1. ordered Mg₀.₅Cd₀.₂₅Zn₀.₂₅Se in C2/m, No. 12: MACE-MPA-0+D3(BJ) (machine-learned potential) volume 20 Å3/atom
2. AgAuYTlO₄ in P-6m2, No. 187, superlattice, 2/2 stacking: DFT (PBEsol) volume 16 Å3/atom
3. fcc La in Fm-3m: DFT (PBEsol) volume 34 Å3/atom [experiment: volume = 37.30 Å³/atom (diffraction)]
4. ordered In₀.₅Al₀.₅Sb₀.₅As₀.₅ in P3m1, No. 156, superlattice, 1/1 stacking: r2SCAN meta-GGA volume 29 Å3/atom
5. Y2Al2SiGe in Amm2, 1 + 1 superlattice: DFT-LDA volume 19 Å3/atom
6. ordered W₀.₅Mo₀.₅SeS in P-6m2, No. 187, superlattice, 2/2 stacking: r²SCAN+rVV10 volume 19 Å3/atom
7. ordered ZnTe₀.₂₅Se₀.₂₅S₀.₅ in Pm, No. 6, superlattice, 2/2 stacking: r2SCAN meta-GGA volume 22 Å3/atom
8. Zn3SSeTe in Cm: Stillinger-Weber (force field) volume 24 Å3/atom
9. ordered GaP₀.₅As₀.₂₅Sb₀.₂₅ in I-4, No. 82: DFT (PBEsol) volume 23 Å3/atom
10. TaVN2 in Imm2: PET-OMat-S (machine-learned potential) volume 10 Å3/atom
11. NbSF₂ in P4/mmm, No. 123: PET-MAD-S 1.6 (machine-learned potential) volume 20 Å3/atom
12. PtRuNi₂Si₂Ge₂ in P1, No. 1, superlattice, 2/2 stacking: DFT (PBE) volume 14 Å3/atom